Q: What does rVV10 give for InVO4 (space group Cmcm) (+2.25% shear strain between [010] and [001])?
A: The computed bandgap energy is 3.21 eV.

Task: estimate the HSE06 result for ScIn₃O₆ (space group R3).
Answer: computed bandgap energy 3.71 eV

Task: estimate the PBEsol result for AgInTe2 (space group I-42d) (at 0.5 GPa) (remark: doubtful: the gap is so narrow that the bands may be crossed or inverted).
Answer: computed bandgap energy 0.10 eV
When AgInTe2 (I-42d) at ambient pressure is measured, the band gap is 1.03 eV.

Task: estimate the r2SCAN-L result for BaCa (space group Fd-3m) (on the lattice of BaSr).
Answer: computed bandgap energy 0.00 eV

Q: What does PBEsol+SOC give for Sc₂ZrZn₆ (space group P6/mmm)?
A: The computed bandgap energy is 0.00 eV.

Q: What does r2SCAN+rVV10 give for SbSeCl (space group C2/m) (under biaxial strain of +3% in the (100) plane)?
A: The computed bandgap energy is 0.96 eV.

Q: What does PBEsol give for ordered La₂Se₁.₅S₀.₅Po (space group Cm)?
A: The computed bandgap energy is 1.48 eV.

Q: What does HISS give for HfTiOS (space group R3m)?
A: The computed bandgap energy is 0.00 eV.

Task: estimate the r2SCAN+D3(BJ) result for indium monotelluride (space group C2/m) (same cell size and shape as InSe).
Answer: computed bandgap energy 0.83 eV
Measurements on unstrained InTe (I4/mcm) find a band gap of 0.22 eV (polycrystal, optical absorption).

Q: What does LDA give for PdAu₂AgIn (space group P3m1) (same cell size and shape as CoAu₂AgIn)?
A: The computed bandgap energy is 0.00 eV.

Task: estimate the r2SCAN0 result for Tl₂SrPb₂Se₄ (space group C2/m).
Answer: computed bandgap energy 2.12 eV

Task: estimate the r2SCAN result for CrFe₂I₆ (space group C2/m).
Answer: computed bandgap energy 0.00 eV

Task: estimate the SCAN result for BaMgAsF (space group P4/nmm).
Answer: computed bandgap energy 1.91 eV

Task: estimate the PBEsol result for ZrVN2 (space group Pmma).
Answer: computed bandgap energy 0.00 eV

Task: estimate the TM result for In₄NP₂As (space group P3m1) (same cell size and shape as In₄NP₂Sb).
Answer: computed bandgap energy 0.00 eV

Task: estimate the HSE06 result for ordered BeS₀.₅Se₀.₅ (space group I-42d) (uniaxially strained by -0.8% along [100]).
Answer: computed bandgap energy 3.68 eV